DFT results

Crystal & Symmetry & Case & Functional & Remark & Result & experiment \\
\hline
In$_{2}$AlP$_{3}$ & I$\bar{4}$m2, #119 & - & HSE06 & - & theoretical lowest direct band-gap energy E$_{dir}$ 1.973 eV & - \\
t-HfO$_{2}$ & - & +2.4% uniaxial deformation along [001] & mBJ & - & theoretical lowest direct band-gap energy E$_{dir}$ 6.443 eV & unstrained HfO2 (monoclinic, P21/c): smallest direct gap 5.61 eV (powder, 300 K, diffuse reflectance) \\
ZrS$_{2}$ & - & 2D form & WC & - & theoretical lowest direct band-gap energy E$_{dir}$ 1.631 eV & - \\
MnFeCo3Ni3 & P4mm & - & MEAM (force field) & - & G$_{VRH}$ 79.19 GPa; Young's modulus (Voigt–Reuss–Hill average) 208.6 GPa; elastic modulus C$_{11}$ 266.1 GPa; elastic modulus C$_{12}$ 151.2 GPa; elastic modulus C$_{13}$ 150.3 GPa; elastic modulus C$_{33}$ 272.7 GPa & - \\
LiTlCl3 & Fm-3m & - & r2SCAN & - & volume per atom 33.5 Å^3/atom & - \\
CaPbZr2O6 & Pmm2 & - & LDA & doubtful & reciprocal of the direction-averaged inverse hole effective mass 2.507 m₀ & - \\
GeAs$_{2}$S$_{2}$Te$_{2}$ & I$\bar{4}$m2, #119 & - & PBE & - & length of lattice vector a 5.664 Å; lattice constant c 10.44 Å; theoretical density 5.371 g/cm³; average distance from each atom to its closest neighbor 2.699 Å & - \\
Sc$_{3}$AlO$_{6}$ & R3, #146 & - & RPBE & - & G$_{VRH}$ 83.94 GPa; Young's modulus (Voigt–Reuss–Hill average) 216.0 GPa; elastic modulus C$_{11}$ 313.1 GPa; elastic modulus C$_{12}$ 142.2 GPa; elastic modulus C$_{13}$ 96.18 GPa & - \\
Zr2Si3O10 & C2 & - & PBE & doubtful: it relaxed to a cell whose proportions differ from the given one's by over 8% & theoretical energy gap 5.12 eV & - \\
HgSnNAs & P3m1, #156 & - & PET-OMAD-S (machine-learned potential) & - & volume per atom 22.1 Å^3/atom & - \\
Sr$_{2}$Ti$_{2}$Sb$_{2}$OF$_{2}$ & I4/mmm, #139 & - & PBEsol & - & density of electronic states g(E) within roughly 0.2 eV on either side of the Fermi level 0.403 states/eV per atom & - \\
LaMnCu$_{5}$ & Pnma, #62 & - & PBE & - & length of lattice vector a 8.244 Å; b-axis lattice constant 5.176 Å; lattice constant c 10.39 Å & - \\
Ge$_{2}$Sc$_{2}$Te$_{5}$ & P$\bar{3}$m1, #164 & - & rVV10 & - & theoretical density 5.414 g/cm³; average distance from each atom to its closest neighbor 2.957 Å; length of lattice vector a 4.235 Å; lattice constant c 17.25 Å; Sc-site bond length averaged over the 6 nearest neighbours 2.987 Å & - \\
ZrTi$_{2}$N$_{3}$ & I4/mmm, #139 & +2% biaxial strain in (001), no Poisson relaxation & PET-MAD-S 1.6 (machine-learned potential) & - & strain energy 15.43 meV/atom; mean in-plane normal stress in the tension-positive convention 11.13 GPa & - \\
BaCaHfZrO$_{6}$ & Pmmm, #47 & - & PBEsol & - & length of lattice vector a 4.123 Å; b-axis lattice constant 5.837 Å; lattice constant c 5.842 Å; theoretical density 6.415 g/cm³; average distance from each atom to its closest neighbor 2.227 Å & - \\
Nb & Im-3m & - & GFN1-xTB (tight binding) & - & bulk elastic modulus 101 GPa & bulk modulus 174.9 GPa (polycrystal, ultrasonic interferometry) \\